Compound, Space group, System, Functional, Remark, Highest optical phonon frequency at Γ [1/cm], measured
SiGe, "Pmma, #51", "biaxial ε∥ = -2.4%, (100) plane", GFN1-xTB (tight binding), without LO-TO splitting, 446, "Si0.5Ge0.5 (diamond-type random alloy, Fd-3m): highest zone-centre phonon 490 cm⁻¹ (film, 300 K, Raman scattering)"
ZnSnO3, "R32, #155", -, MACE-MPA-0 (machine-learned potential), without LO-TO splitting, 630, -
ZrSe2, "P-3m1, #164", fixed PtSe2 cell, PBE+D3(BJ), without LO-TO splitting, 257, -
LiSrAlF6, "P312, #149", fixed LiCaAlF6 cell, PET-MAD-S 1.6 (machine-learned potential), without LO-TO splitting, 626, -